Simulation summary

trigonal PtRhRu2 (P3m1) (-3.6% strain applied along the [1-100] axis) was studied in GGA-PBE, where its theoretical band gap equals 0.0 eV.

orthorhombic Al3AsP2 (Imm2) was studied in LDA, where its theoretical band gap equals 1.4 eV.

CsCl-type MgY was studied in r²SCAN, where its density of states within about 0.2 eV of the Fermi level equals 1.135 states/eV per atom and its mean Fermi velocity equals 3.572 10⁵ m/s.

Within LDA, tetragonal CoPb2Se4Zn (P4/mmm) (remark: doubtful) is found to have a magnetic moment of 0.2 μB/atom.

Within HSE, rutile TaO2 (P42/mnm) (at 6 GPa) is found to have a theoretical band gap of 0.0 eV. Measurements on TaO2 (P42/mnm) find a band gap of 0.3 eV (film, spectroscopic ellipsometry).

Within PBE+D3(BJ), tetragonal MgO2Sn (P4mm) is found to have a lowest optical phonon at the zone centre (negative if imaginary) of 195.4 cm⁻¹.

Within GGA-PBE, tetragonal AsFeSY (P4/nmm) (ISPIN = 1) is found to have a density of states within about 0.4 eV of the Fermi level of 0.583 states/eV per atom and an energy relative to the ferromagnetic start of -6.63 meV per Fe atom.

monoclinic BiMn2O7V (Cm) (-2% (001) biaxial strain) was studied in GGA-PBE, where its longest distance from Mn to its first shell of neighbours equals 2.196 Å and its strain normal to the (001) plane equals 1.488 %.